First-principles data

ordered NaAl₀.₅Ga₀.₅Te₂ (I-42m) was studied in r2SCAN+D3(BJ)-ATM (remark: without LO-TO splitting), where its highest-frequency Γ mode without LO–TO splitting equals 322 1/cm.
NbZrTi2N4 (Pmm2) was studied in PBEsol, where its lowest optical phonon frequency at Γ (imaginary shown as negative) equals 198.9 1/cm, its e-ph coupling constant equals 0.453 and its mean free path of electrons at 300 K equals 5.058 nm.
Within HSE06, FeCoSi2 (P4/mmm) is found to have a net spin moment of 0.3 μB/atom.
Within DSH, Zr₂Pt₂AlSb (I-42d) (constrained to the Zr₂Ni₂AlSb lattice) is found to have a computed band gap Eg of 1.4 eV.
PbHgSSe (P3m1) was studied in PET-OMAD-S (machine-learned potential), where its lowest optical phonon frequency at Γ (imaginary shown as negative) equals 35.17 1/cm.
Pb₂CdSnSe₄ (R3m) was studied in PBEsol, where its lowest optical phonon frequency at Γ (imaginary shown as negative) equals 44.21 1/cm, its directionally averaged lattice thermal conductivity κL at 300 K equals 0.927 W/(m K), its phonon thermal conductivity perpendicular to the c-axis at 300 K equals 0.908 W/(m K), its c-axis component of the lattice thermal conductivity tensor at 300 K equals 0.966 W/(m K) and its directionally averaged lattice thermal conductivity at 300 K without isotope scattering equals 0.929 W/(m K).
TiZrVSe₆ (R3) (constrained to the TiZrSnSe₆ lattice) was studied in rVV10, where its electronic density of states near the Fermi level (within about 0.2 eV) equals 0.663 states/eV per atom, its spin polarisation of the electronic states near the Fermi level equals 82.64 % and its highest spin magnetic moment among all atomic sites equals 1.392 μB.
Au3Ge (Pm-3m) was studied in HSE06, where its volume equals 18 Å3/atom.
Within PBEsol, K2SrTa2O7 (I4/mmm) (at 3 GPa) is found to have a volume of 14 Å3/atom. In the lab, K2SrTa2O7 (I4/mmm) at ambient pressure shows a volume of 14.42 Å³/atom (diffraction).
LaInO₃ (P6₃/mmc) was studied in PBEsol, where its static relative permittivity equals 23. In experiments on LaInO3 (orthorhombic perovskite, Pnma), the static permittivity is 23.7 (single crystal).
ordered In₀.₇₅Al₀.₂₅P₀.₂₅As₀.₇₅ (R3m) was studied in PBEsol, where its lowest optical phonon frequency at Γ (imaginary shown as negative) equals 36.09 1/cm.
Within SevenNet-0+D3(BJ) (machine-learned potential), Ga₄CO₄ (Cmc2₁) is found to have an arithmetic mean of the Voigt and Reuss shear moduli of 40.92 GPa, a VRH-averaged elastic modulus E of 109.2 GPa, a max. Γ phonon freq. (computed cell) of 740.8 1/cm, a VRH Poisson's ratio of 0.335, a polycrystalline longitudinal elastic wave velocity vl of 5.902 km/s and a vt (polycrystal) of 2.943 km/s.
K₃Lu₃Se₄S₂ (C2/m) was studied in PET-MAD-S 1.6 (machine-learned potential), where its arithmetic mean of the Voigt and Reuss shear moduli equals 26.03 GPa, its VRH-averaged elastic modulus E equals 64.56 GPa, its max. Γ phonon freq. (computed cell) equals 246.7 1/cm, its E_mix (ref. KLuSe₂ and KLuS₂, both P-3m1) equals 5.092 meV atom⁻¹, its VRH Poisson's ratio equals 0.240 and its polycrystalline longitudinal elastic wave velocity vl equals 3.817 km/s.
Within r2SCAN+D3(BJ), PdNO₂F₆ (Cmmm) (at 1.5 gigapascals) is found to have a lowest optical phonon frequency at Γ (imaginary shown as negative) of -31.64 1/cm.
ordered Sn₂.₅Ge₀.₅SiC (Cm) was studied in PET-MAD-S 1.6 (machine-learned potential), where its ΔHf equals 0.5 eV atom⁻¹.
HfTaNbC3 (P3m1) was studied in PET-MAD-S 1.6 (machine-learned potential), where its c44 equals 203.0 GPa, its VRH Poisson's ratio equals 0.235, its polycrystalline longitudinal elastic wave velocity vl equals 6.294 km/s, its vt (polycrystal) equals 3.705 km/s and its elastic-constant Debye temperature TD equals 540.6 K.